Crystal; Space group; System; Method; Result; experiment
rhombohedral ordered Ge₀.₄Si₀.₆; R3m, No. 160; +2% biaxial strain in the (0001) plane; r2SCAN; theoretical smallest direct gap 0.822 eV; -
trigonal NbVC; P3m1, No. 156; -; r2SCAN; density of states within about 0.2 eV of the Fermi level 0.425 states/eV per atom; -
hexagonal LaZn₂; P6/mmm, No. 191; +1.5% shear strain between [1-100] and [0001]; PET-OMat-S (machine-learned potential); lowest optical phonon at the zone centre (negative if imaginary) 108.5 cm⁻¹; -
trigonal K₃As₅O₉; P31m, No. 157; -; MACE-MPA-0 (machine-learned potential); lowest optical phonon at the zone centre (negative if imaginary) 51.71 cm⁻¹; -
cubic PdBi; Fm3̄m, No. 225; -; PBEsol; volume 22.3 Å³ per atom; PdBi (P63/mmc): volume = 22.04 Å³/atom (diffraction)
tetragonal lead titanate; P4mm, No. 99; -1.6% uniaxial strain along [001]; PET-OMat-S (machine-learned potential); lowest optical phonon at the zone centre (negative if imaginary) 94.68 cm⁻¹; -
monoclinic Si₈C₇Ge; Pm, No. 6; +1% biaxial strain in the (100) plane; PBE; "density of states within about 0.4 eV of the Fermi level 0.073 states/eV per atom; energy relative to the unstrained cell 2.688 meV/atom; mean in-plane stress, positive in tension 3.782 GPa"; -
beta-CuPd; -; -1% biaxial strain in the (001) plane; MEAM (force field); volume 12.7 Å³ per atom; unstrained CuPd (Pm-3m): volume = 13.34 Å³/atom (diffraction)
rhombohedral PbCdTe₂; R3m, No. 160; -; SevenNet-l3i5 (machine-learned potential); formation energy -0.35 eV per atom; -
trigonal AuIn; P3m1, No. 156; -; PBEsol; density of states within about 0.2 eV of the Fermi level 0.410 states/eV per atom; -
cubic La₃Mg; Pm3̄m, No. 221; -; PBEsol; formation energy -0.02 eV per atom; -
K3HI2; P4/mmm; on the lattice of Rb3HI2; PET-OMat-S+D3(BJ) (machine-learned potential); lowest optical phonon at the zone centre (negative if imaginary) -102.0 cm⁻¹; -
trigonal TiSnS₄; P3̄m1, No. 164; +0.8% biaxial strain in the (0001) plane; PBE+D3(BJ); theoretical smallest direct gap 0.449 eV; -
trigonal NbSi₃C₂Ge₂; P3m1, No. 156; -; rev-vdW-DF2; volume 14.6 Å³ per atom; -
monoclinic PdNiSi₂; P2₁, No. 4; -0.75% uniaxial strain along [001]; TPSS; density of states within about 0.2 eV of the Fermi level 0.304 states/eV per atom; -
monoclinic ordered AlP₀.₅As₀.₅; Cm, No. 8; -; PBE; theoretical band gap 1.43 eV; -
cubic ScAgO₃; Pm3̄m, No. 221; -; LDA; theoretical band gap 0.00 eV; -
LaCuOSe; P4/nmm; -0.8% biaxial strain in the (001) plane; PBEsol; "lattice constant a 3.985 Å; lattice constant c 8.725 Å; density 7.131 g/cm³; mean distance to the nearest neighbour 2.415 Å; shortest distance from Cu to its first shell of neighbours 2.480 Å; longest distance from Cu to its first shell of neighbours 2.480 Å"; unstrained LaCuOSe (P4/nmm): a = 4.067, c = 8.797 Å (powder, X-ray diffraction)
cubic Mn₂₁Al₂B₆; Fm3̄m, No. 225; -; PBE; largest spin moment on one atom 2.270 μB; -
cubic barium aluminum tantalate; Fm3̄m, No. 225; started as Fm-3m; MACE-MPA-0 (machine-learned potential); bulk modulus 160 GPa; -
rhombohedral ordered Cd₀.₅Zn₀.₅S; R3m, No. 160; -; PBE; "density 4.348 g/cm³; mean distance to the nearest neighbour 2.411 Å; lattice constant a 4.013 Å; lattice constant c 19.87 Å; mean distance from the S site to its 4 nearest neighbours 2.469 Å"; -
tetragonal zirconia; P4₂/nmc, No. 137; -; PBEsol; bulk modulus 189 GPa; ZrO2 (phase not stated): bulk modulus = 212 GPa
tetragonal HfMo₂Si₂; I4/mmm, No. 139; -; PET-OMat-S (machine-learned potential); lowest optical phonon at the zone centre (negative if imaginary) 86.36 cm⁻¹; -
VGeSi; F222; +0.8% biaxial strain in the (010) plane; PBE; "density of states within about 0.2 eV of the Fermi level 0.653 states/eV per atom; energy relative to the unstrained cell 2.135 meV/atom; mean in-plane stress, positive in tension 2.925 GPa"; -